DFT results

Compound; Symmetry; Case; Method; Remark; Result; experiment
⅔ P + ⅓ CF3 on Si(111) at +3% strain; -; -; VASP (PBE); -; "grafting reaction energy 0.378 eV per site; ionization energy I 6.01 eV; electron affinity χ 5.63 eV"; -
Si(111) surface strained by +3% with CH3 groups, Cl atoms and H atoms each occupying one third of the sites; -; -; our DFT code (r2SCAN); -; "ionization energy I 4.83 eV; electron affinity χ 4.28 eV"; -
Ga3InAs4 strained by +0.3% and capped with GaAs, cation layer first; -; -; HSE06 with PBE spin-orbit shift and PBE potential alignment; positive if it keeps its carrier in the second material; conduction band edge discontinuity at the interface 0.181 eV; -
Ba2ScRh3; Immm; (001) slab; DFT (r2SCAN); -; surface energy 0.18 J/m^2; -
surface with F–Si(CH2)–O–Si–H dimers subjected to +2% strain; -; -; r2SCAN ΔSCF with a full core hole; -; Si 2p XPS shift of the right-hand atom 1.13 eV; -
β-ZrSi; -; (010) slab; DFT (PBE); -; workfunction 3.20 eV; -
LiB4O2N3; Fmm2; -; r2SCAN+rVV10; -; E_form -1.70 eV atom⁻¹; -
MoS2–WS2 alloy (50% WS2) doped with Ti to 10^19.1 cm⁻³, grown at 900 °C, anion share 0.4 and a hydrogen partial pressure of 10^−3.5 bar, with a post-growth anneal at 425 °C; -; -; our DFT code (r2SCAN); "hydrogen from H2 or its compound with the anion, whichever gives it the lower chemical potential; in holes, at the solubility limit"; log10 of the doping limit in cm⁻³ 17.66; -
K2ZnO2; Ibam; V_Zn⁰; DFT (r2SCAN); -; M_tot(with vacancy) − M_tot(pristine) 1.99 μB; -
KTh2Si6; P6/mmm; -; DFT (PBE); -; "density 5.56 g/cm³; ΔE vs. competing phases 95 meV atom⁻¹; cohesive energy 4.87 eV atom⁻¹; N(E_F) 0.72 per eV per atom"; -
Be9Te6Se2Br2; Cmm2; -; r2SCAN+rVV10; -; cell volume per atom 21.6 Å^3/atom; -
LuNi; Cmcm; -; DFT (PBE); -; cell volume per atom 18.9 Å^3/atom; -
Y6Ag4Hg3O14; P63/m; -; hybrid DFT (HSE06); -; calculated direct gap E_g^dir 4.13 eV; -
Li4UO5; I4/m; -; hybrid DFT (HSE06); -; calculated direct gap E_g^dir 4.10 eV; -
h-BN; P63/mmc; -; r2SCAN+rVV10; -; cell volume per atom 8.8 Å^3/atom; volume 9.04 Å³/atom (diffraction)
Sr2BiCoO6; P21/c; -; r2SCAN+U; -; "density 6.79 g/cm³; ΔE vs. competing phases 24 meV atom⁻¹"; -